Calculated properties

orthorhombic GaSm4SbS9 (#41) | revPBE+D3 | lattice parameter a: 13.554 angstrom | b-axis lattice constant: 13.855 angstrom | c: 13.977 angstrom [measured: a = 13.64, b = 13.983, c = 14.166 Å (293 K, diffraction, on the paper's own axes)]
rock-salt AgBr (Fm-3m) | vdW-DF-cx (remark: without LO-TO splitting) | highest phonon wavenumber at q = 0 (without LO–TO splitting): 91 cm^-1 [measured: highest zone-centre phonon 85 cm⁻¹ (25 K, far-infrared reflection)]
orthorhombic ZnSO4·7H2O (#19) | r2SCAN | compression modulus: 27 GPa
bertrandite Be4Si2O9H2 | r²SCAN, at 300 K with vibrations | V/N: 9.0 Å3/atom [measured: volume 8.94 Å³/atom (diffraction)]
tetragonal Sc2Cu2Sr3O5S2 (#139) | r²SCAN+rVV10 | formation energy: -2.70 eV per atom
B2 AuSc | vdW-DF2 | V/N: 21.2 Å3/atom [measured: volume 19.14 Å³/atom (diffraction)]
hexagonal La2O3 (P-3m1) | HSEsol | G (polycrystalline average): 47.1 GPa | E (polycrystalline average): 126 GPa | Poisson's ratio of a randomly oriented polycrystal: 0.339 | elastic modulus C11: 230 GPa | elastic modulus C12: 136 GPa | elastic modulus C13: 90.3 GPa
K3SbS4 (Cmc21) | r²SCAN-L | lattice parameter a: 10.619 angstrom | b-axis lattice constant: 11.341 angstrom | c: 7.680 angstrom [measured: a = 10.731, b = 11.279, c = 7.709 Å (powder, 295 K, synchrotron X-ray diffraction, on the paper's own axes)]
wolframite-type iron tungstate | AM05 | μ_spin(Fe): 3.25 Bohr magnetons [measured: ordered moment 4.75 μB (for Fe, at 30 K, by neutron diffraction, on a powder)]
NaH3Se2O6 (P21/c) | r²SCAN0 | calculated energy gap: 7.01 eV [measured: optical gap 4.9 eV (single crystal, 298 K, approximate value, optical absorption edge)]
phenakite-type lithium molybdate | RPBE | calculated smallest direct band-gap energy Eg,dir: 4.39 eV
alpha-dysprosium | RPBE | longitudinal sound velocity: 3.02 km/s | transverse sound speed cT: 1.80 km/s | Debye temperature θD: 184 K [measured: longitudinal speed of sound 2.96 km/s (298 K), transverse speed of sound 1720 m/s, Debye temperature 186 K (low-temperature value)]